Q: What does r²SCAN+rVV10 give for a neutral S vacancy in Nd8P4S3 (C2/m) (remark: 4f moments left out)?
A: The change of the net moment by a vacancy is 0.00 μB.

Q: What does PBEsol give for CuZrGe (Pnma)?
A: The energy of formation is -0.66 eV per atom.

Task: estimate the r²SCAN+rVV10 result for MgAg3Sn (Cmcm).
Answer: density 8.34 g/cm³, energy above competing phases 30 meV/atom, cohesive energy 3.02 eV/atom and states at Fermi level 0.27 per eV per atom

Task: estimate the r2SCAN result for the (10-14) facet of ZrLuN2 (R-3m) (remark: on (10−14), O next to Lu, H to N).
Answer: energy of H2O's fragments side by side in r2SCAN -1.12 eV

Q: What does r2SCAN give for the (100) surface of Ti3TlN (Pm-3m) (remark: on the Ti2N side of (100), next to Ti)?
A: The energy of H2O's fragments side by side in r2SCAN is -2.40 eV.

Task: estimate the r2SCAN result for pseudowollastonite-type BaGeO3 (C2/c).
Answer: shear modulus 30 GPa and Young's modulus 78 GPa

Q: What does r2SCAN give for SrCO2 (Imm2)?
A: The energy of formation is -1.86 eV per atom.

Q: What does r2SCAN give for RuY3 (Pnma)?
A: The bulk modulus is 62 GPa.

Task: estimate the r2SCAN result for the (20-1) facet of Mn3As2 (C2/m).
Answer: surface energy 0.79 J/m²

Q: What does r2SCAN give for CaMgSi2N4 (I-4)?
A: The volume is 11.3 Å³ per atom.

Task: estimate the r2SCAN result for Al8Cu4Hf (I4/mmm).
Answer: energy of formation -0.25 eV per atom

Q: What does r2SCAN give for Bi2CrTi4 (I4/mcm)?
A: The net moment is 0.03 μB per atom.

Q: What does r2SCAN give for Mg4YLa (F-43m)?
A: The volume is 27.1 Å³ per atom.

Task: estimate the r2SCAN result for SrBi2O6 (P42/mnm) (no spin).
Answer: density 7.38 g/cm³, cohesive energy 3.97 eV/atom and states at Fermi level 0.04 per eV per atom

Q: What does QSGW with the vertex give for tetragonal strontium molybdate?
A: The band gap by QSGW with the vertex is 6.85 eV and the least direct gap by QSGW with the vertex is 6.85 eV.

Task: estimate the PBEsol result for Ba3Au3Zn2 (Cmcm).
Answer: volume 26.7 Å³ per atom

Q: What does DD-r²SCANH with spin-orbit coupling give for Mg2HgCd2Se5 (I-4m2)?
A: The calculated band gap is 1.87 eV.

Q: What does a Pourbaix diagram (r²SCAN, with tabulated energies of ions and oxides) give for Al2Co (Fd-3m) (pH: 7)?
A: The driving force to decompose in water at pH 7 and 1.23 V is 6.03 eV per atom, the share of its atoms other than O and H that dissolve or leave as gas at pH 7 and 1.23 V is 0.00 % and the volume of the solids with oxygen that it turns into at pH 7 and 1.23 V, over its own is 3.2.

Task: estimate the derived from HSE06, and from the study of doping limits (r²SCAN, against HSE06's band edges) result for Cu2SrGeS4 (P3_221).
Answer: span between the two doping limits 1.49 eV

Task: estimate the r2SCAN result for Cu2HgSnTe2Se2 (C2).
Answer: shear modulus 21 GPa and Young's modulus 56 GPa

Q: What does r²SCAN+U give for the (101) facet of molybdenum(V) oxide (I-4)?
A: The surface energy is 0.66 J/m².

Task: estimate the r2SCAN result for PbMgCa (Pnma).
Answer: density 5.44 g/cm³, energy above competing phases -88 meV/atom, cohesive energy 2.78 eV/atom and states at Fermi level 0.04 per eV per atom

Q: What does r²SCAN+U give for Ruddlesden-Popper Fe2Sr3O6?
A: The largest atomic moment is 3.73 μB, the magnetisation is 0.00 T and the lead of parallel spins over the best other order is -203 meV per magnetic atom.

Task: estimate the DD-r²SCANH with spin-orbit coupling result for Li2RbPSe4 (I-42m).
Answer: calculated band gap 3.10 eV